At the r2SCAN meta-GGA level, Ni3Pd (Fm-3m) (at 5 GPa) shows a calculated energy band gap of 0.00 eV.
At the r2SCANh level, GeCSi<sub>10</sub> (Cm, #8) (+1.12% [010]/[001] shear strain) shows a calculated energy band gap of 0.60 eV.
At the HSE06@PBE level, AlGaO<sub>3</sub> (R-3, #148) (pressure: 1.5 GPa) shows a calculated energy band gap of 5.94 eV. In experiments on AlGaO3 (alloy, R-3c), the band gap is 6.45 eV (film, XPS energy-loss onset).
According to GGA-PBEsol, Ni<sub>5</sub>PtFe<sub>4</sub> (P2/m, #10) has a calculated energy band gap of 0.00 eV.
At the DFT-LDA level, GeSi<sub>15</sub> (Amm2, #38) (-2.4% (010) biaxial strain, out-of-plane dimension fixed) shows a calculated energy band gap of 0.22 eV.
According to AM05, cubic perovskite barium zirconate (biaxially strained by +3% in the (001) plane) has a calculated energy band gap of 2.82 eV. In experiments on unstrained BaZrO3 (perovskite, Pm-3m), the band gap is 5.0 eV (powder, optical spectroscopy).
At the LDA+U level, Ti<sub>2</sub>SnPb<sub>3</sub>O<sub>9</sub> (Cmmm, #65) shows a calculated energy band gap of 2.62 eV.
At the GGA-PBEsol level, ZrHf<sub>2</sub>S<sub>6</sub> (Immm, #71) shows a calculated energy band gap of 0.00 eV.
At the GW (G0W0@PBE) level, cubic rubidium hexabromostannate (biaxially strained by +1% in the (110) plane) shows a calculated energy band gap of 3.32 eV.
At the PBE0 level, 2H-tungsten diselenide (P6<sub>3</sub>/mmc, #194) shows a calculated energy band gap of 2.15 eV. Experiment gives it a band gap of 1.2 eV (n-type).
At the GGA-PBEsol level, SnGe<sub>2</sub>O<sub>6</sub> (P1, #1) (ordered P1 structure with 67% unlike-atom pairs) shows a calculated energy band gap of 2.65 eV.
At the SCAN level, BaAg2As2 (I4/mmm) (+1.5% uniaxial strain along [100]) shows a calculated energy band gap of 0.00 eV.
At the GGA-PBE level, SnSiO4 (P2) shows a calculated energy band gap of 2.27 eV.
According to DFT-LDA, rock-salt SnTe (Fm-3m) (+2.4% uniaxial strain along [110]) has a calculated energy band gap of 0.00 eV. Experimentally, unstrained SnTe (rock salt, Fm-3m) has a band gap of 0.18 eV.
According to DFT-LDA, TiVCo2Si2 (Pmn21) (+1.5% biaxial strain in the (001) plane, other dimensions held) has a calculated energy band gap of 0.00 eV.
According to GGA-PBE, an isolated sheet of vanadium diselenide has a calculated energy band gap of 0.23 eV.
According to GGA-PBE, VTaO<sub>5</sub> (I4mm, #107) (pressure: 10 GPa) has a calculated energy band gap of 0.28 eV.
At the GGA-PBE level, Be<sub>2</sub>KBO<sub>3</sub>F<sub>2</sub> (R32, #155) (+1.6% [11-20] uniaxial strain) shows a calculated energy band gap of 6.27 eV. Experimentally, unstrained Be2KBO3F2 (R32) has an optical gap of 8.43 eV (UV absorption edge).
At the HSE06@PBE level, Y3AlO6 (R3) (+1.6% biaxial strain in the (0001) plane) shows a calculated energy band gap of 6.11 eV.
At the rev-vdW-DF2 level, Sn<sub>2</sub>SeTe (C2/m, #12) shows a calculated energy band gap of 0.16 eV.
According to DFT-LDA, h-magnesium oxide (P6<sub>3</sub>/mmc, #194) (+2.25% [0001] uniaxial strain) has a calculated energy band gap of 3.40 eV. Measurements on unstrained MgO (Fm-3m) find a band gap of 7.8 eV.
At the GGA-PBE level, niobium phosphide (I4<sub>1</sub>md, #109) (+3% [001] uniaxial strain) shows a calculated energy band gap of 0.00 eV. When unstrained NbP (non-centrosymmetric tetragonal, I41md) is measured, the band gap is 0 eV (metallic, no gap).
At the r2SCAN meta-GGA level, InVC2 (P3m1) (+2% uniaxial strain along [0001]) shows a calculated energy band gap of 0.00 eV.
At the GGA-PBE level, CuFeSe2 (P3m1) (+1.5% biaxial strain in the (0001) plane) shows a calculated energy band gap of 0.00 eV.